Computed values

At the PBE level, the (100) surface of Ni2CuSn in Ama2 (6.4 Å film) shows an E_vac − EF of 4.67 eV.
At the LDA level, the (010) surface of Ga2GeSiO7 in Cm (4.1 Å film) shows a valence band maximum below the vacuum level of 6.51 eV.
According to PBE, the neutral V_O defect in CdO in Fm-3m (32-atom supercell, Cd-rich conditions) (remark: doubtful) has an energy of formation of 0.53 eV.
At the HSE06@PBE level, the (1 1 1) surface of vacancy-ordered double perovskite SnCs2I6 (slab thickness = 20.9 Å) shows an electron affinity of 5.22 eV.
At the PBE level, TaGa3 in I4/mmm shows an a-axis lattice constant of 3.839 Å, a unit-cell parameter c of 8.764 Å, a ρ_calc of 10.03 g/cc, a mean nearest-neighbour (NN) spacing of 2.715 Å and a minimum atomic pair distance r_min of 2.715 Å. In experiments on it, a = 3.79, c = 8.94 Å (diffraction).
According to PBE0, NbO2 in I41/a has a computed energy of the lowest unoccupied state relative to the highest occupied state of 2.006 eV.
At the r²SCAN level, the (1 0 0) surface of RhLaGe3 in I4mm (slab thickness = 6.6 Å) shows an E_vac − EF of 3.97 eV.
According to HSE06@PBE, a sheet of InCl has a valence band maximum below the vacuum level of 5.71 eV.
According to LDA, a two-dimensional crystal of TiGePTe2 in R3m (2-layer slab) has an energy of cleavage of 0.39 J/m2.
According to PBE, Cd5MgSSe2Te3 in Cm has a mean bond length at the Cd site for 4-fold coordination of 2.754 Å and a mean bond length at the Mg site for 4-fold coordination of 2.732 Å.
According to r²SCAN, the (100) surface of ZrVP in Pnma (13.1 Å film) has an E_vac − EF of 4.59 eV.
According to PBEsol, AlScO3 in R32 has an enthalpy of formation of -3.30 eV atom⁻¹.
At the SCAN level, ordered Si0.5Ge0.5 in Ama2 shows a computed smallest valence-to-conduction band gap at the same k-point of 0.650 eV.
According to PBE+D3(BJ), the (11-20) surface of Ga2NP in R3m (slab thickness = 3.6 Å) has an electron affinity of 3.41 eV.
According to r²SCAN+D3(BJ)-ATM, BaCaHfSnO6 in I-4 (remark: doubtful) has a directional harmonic mean hole mass ⟨1/mh*⟩⁻¹ of 1.609 m_e.
At the PBE+D3(BJ) level, a two-dimensional crystal of Sb2O2BrI in P4mm (1-layer-thick film) (remark: doubtful) shows an electron affinity of 5.09 eV.
At the PBE level, the (100) surface of HfO2 in P42/nmc (7.1 Å film) shows an electron affinity of 2.19 eV. As measured, HfO2 (phase not stated) has an electron affinity of 2.5 eV.
According to PBE+D4, the (0 1 0) surface of H-LaBO3 (slab thickness = 5.1 Å) has an electron affinity of 2.94 eV.
According to PBEsol, CuCo6 in R-3m has a volume per atom of 10.5 Å³ per atom.
At the r²SCAN+D3(BJ) level, the (11-20) surface of GaInS3 in R3c (slab thickness = 6.4 Å) shows a specific surface energy of 0.54 J/m2.
At the r²SCAN level, NiCoWMn in Fmmm shows a density of states within about 0.4 eV of the Fermi energy of 0.983 states/eV per atom.
At the WC level, SnIn in C2/m (remark: doubtful: it includes the strain energy of another functional's geometry) shows an enthalpy of formation of 0.01 eV atom⁻¹.
At the PBE level, the neutral In_Al defect in AlIn2PSb2 in P3m1 (24 atoms per supercell) shows a density of states within about 0.4 eV of the Fermi energy of 0.072 states/eV per atom.
According to PBE+D3(BJ), a sheet of MoSTe in P-3m1 (2 layers) has an energy of cleavage of 0.52 J/m2.
According to PBEsol, a film with its surfaces parallel to the (001) planes of CrB (about 9 Å thick, with molybdenum in place of the outermost chromium) has a computed energy band gap of 0.00 eV.
According to WC, the Zn_Ga defect (next to 4 Sb) in Ga4In2P3Sb3 in Pmm2 (1/8 substitution) (remark: doubtful: it includes the strain energy of another functional's geometry) has an energy of substitution of 0.38 eV.
At the PW91 level, fcc Ir in Fm-3m shows a density of states within about 0.4 eV of the Fermi energy of 0.863 states/eV per atom.
According to HSE06@PBE, the (11-20) surface of SrBaPI in R3m (slab thickness = 9.2 Å) has a computed smallest valence-to-conduction band gap at the same k-point of 1.973 eV.
According to PBE, the (0 1 0) surface of InCuSSe in Cc (slab thickness = 8.1 Å) has a mean nearest-neighbour (NN) spacing of 2.361 Å, a distance between the top and bottom atomic planes of the slab of 6.421 Å and a minimum atomic pair distance r_min of 2.217 Å.
At the MACE-MPA-0 (machine-learned potential) level, NiAs-type PdSb shows an enthalpy of formation of -0.45 eV atom⁻¹.
At the PBE+D3(BJ) level, a two-dimensional crystal of SnHf2S3Se3 in Cm (2-layer slab) shows a directional harmonic mean hole mass ⟨1/mh*⟩⁻¹ of 0.229 m_e.
At the PBEsol level, Zn substituting for Ga (site 2 of 5) in Ga5AlAs6 in P3m1 (1 in 15) shows an a-axis lattice constant of 4.000 Å, a unit-cell parameter c of 19.85 Å, a mean dopant-site bond length (CN = 4) of 2.429 Å and a ΔV/V (per-atom volumes) of -0.340 %.